First-principles data

NaCl-type AgI | GW (G0W0 from LDA) | calculated band-gap energy 1.8 eV [measured: AgI (cubic): band gap = 2.8 eV]
monoclinic Na2CO3, +2% biaxial strain in the (010) plane | PBE (remark: without LO-TO splitting) | highest optical phonon frequency at Γ 1399 cm-1 [measured: Na2CO3 (C2/m): highest zone-centre phonon = 1425 cm⁻¹ (film, 80 K, infrared absorption)]
Al2GaP2As in P3m1, -1.5% biaxial strain in the (10-10) plane | PBEsol | calculated band-gap energy 1.0 eV
Mn2BiSb3O8 in Ama2 | r²SCAN | largest atomic spin magnetic moment 4.510 μB
tetragonal LaVO4 in I4_1/amd | HSE06 | calculated direct band gap 4.534 eV
CuGaPCl in R3m, +3% uniaxial strain along [0001] | PBEsol | cell volume per atom 21 Å³ per atom
SnMgGe2N4 in Cm | PBE (remark: doubtful: it includes the strain energy of another functional's geometry) | formation energy per atom 0.0 eV/atom
VNbCN in Pmm2 | PBEsol | calculated band-gap energy 0.0 eV
ScTaMo2 in P2/m, +2% biaxial strain in the (001) plane | revTPSS | mean density of states in a window of roughly ±0.2 eV centred on EF 1.009 states/eV per atom | Fermi-surface average of vF 3.956 10⁵ m/s
Sr2MnFeO6 in P4/mmm | HSEsol | calculated band-gap energy 0.0 eV
PbSe, ultrathin sheet | HSE03 | ionization potential 4.6 eV
CoTe2 in Pa-3 | SevenNet-0 (machine-learned potential) | cell volume per atom 21 Å³ per atom [measured: CoTe2 (Pnnm): volume = 21.60 Å³/atom (diffraction)]
Li2SrMgP2O8 in P-3 | PBE | bulk modulus K 89 GPa
Ta2SSe3 in P3m1 | LDA (VWN) | calculated band-gap energy 0.0 eV
Mg3SeTe2 in P-3m1 | r²SCAN | calculated band-gap energy 1.0 eV
GaAs, -2.4% biaxial strain in the (001) plane | GLLB-SC | effective mass of electrons 0.04 m0 [measured: unstrained GaAs (F-43m): electron mass = 0.067 m_e (bulk)]